Computed values

Ti3AuN (Pm-3m), +3% biaxial strain in the (001) plane, other dimensions held by PET-OMat-S (machine-learned potential) (remark: without LO-TO splitting) => maximum zone-center phonon frequency (no LO-TO splitting) 616 1/cm
TlCdRhCl<sub>6</sub> (No. 149), biaxially strained by -0.5% in the (10-10) plane by PET-OMAD-S (machine-learned potential) (remark: without LO-TO splitting) => maximum zone-center phonon frequency (no LO-TO splitting) 314 1/cm
Li2CdSnSeSTe2 (Cm) by PET-MAD-S 1.6 (machine-learned potential) (remark: without LO-TO splitting) => maximum zone-center phonon frequency (no LO-TO splitting) 375 1/cm
Cs<sub>3</sub>Li<sub>3</sub>As<sub>2</sub> (No. 166) by DFT (LDA) (remark: without LO-TO splitting) => maximum zone-center phonon frequency (no LO-TO splitting) 505 1/cm
CdZnO2 (P63/mmc) by DFT-r2SCAN (remark: without LO-TO splitting) => maximum zone-center phonon frequency (no LO-TO splitting) 853 1/cm
BeHgGeS<sub>4</sub> (No. 82), in the BeHgGeSe<sub>4</sub> lattice by SevenNet-0 (machine-learned potential) (remark: without LO-TO splitting) => maximum zone-center phonon frequency (no LO-TO splitting) 455 1/cm
B20 CoSi (P213), -1.5% uniaxial strain along [111] by MACE-MPA-0 (machine-learned potential) (remark: without LO-TO splitting) => maximum zone-center phonon frequency (no LO-TO splitting) 426 1/cm; vs measured: unstrained CoSi (B20 cubic, P213): highest zone-centre phonon = 423.4 cm⁻¹ (single crystal, 40 K, inelastic neutron scattering)
SrCO3 (R3m) by PBEsol+D3(BJ) (remark: without LO-TO splitting) => maximum zone-center phonon frequency (no LO-TO splitting) 1439 1/cm; vs measured: SrCO3 (Pnma): highest zone-centre phonon = 1546 cm⁻¹ (298 K, Raman spectroscopy)
HfGe<sub>3</sub>Si<sub>2</sub>N<sub>8</sub> (No. 160) by PET-OMat-S (machine-learned potential) (remark: without LO-TO splitting) => maximum zone-center phonon frequency (no LO-TO splitting) 960 1/cm
Lu<sub>3</sub>CuO<sub>6</sub> (No. 2) by SevenNet-l3i5 (machine-learned potential) (remark: without LO-TO splitting) => maximum zone-center phonon frequency (no LO-TO splitting) 625 1/cm
K<sub>2</sub>VBr<sub>3</sub>F (No. 71), in the K<sub>2</sub>VCl<sub>3</sub>F lattice by DFT-r2SCAN (remark: without LO-TO splitting) => maximum zone-center phonon frequency (no LO-TO splitting) 419 1/cm
Ta<sub>4</sub>CuAu<sub>2</sub> (No. 65) by PET-OMat-S (machine-learned potential) (remark: without LO-TO splitting) => maximum zone-center phonon frequency (no LO-TO splitting) 283 1/cm